According to r²SCAN, YAlH6 (space group R-3m) has a volume of 8.6 Å³/atom.
At the GFN1-xTB (tight binding) level, SiGe4C (space group P3m1) (at 3 gigapascals) shows a volume of 19.7 Å³/atom.
In the lab, Cu2O (Pn-3m) shows a volume of 12.97 Å³/atom (diffraction). According to PET-OMat-S (machine-learned potential), Cu2O (space group Pn-3m) has a volume of 13.1 Å³/atom.
According to AM05, Mg6TlGaN (space group F-43m) has a volume of 18.4 Å³/atom.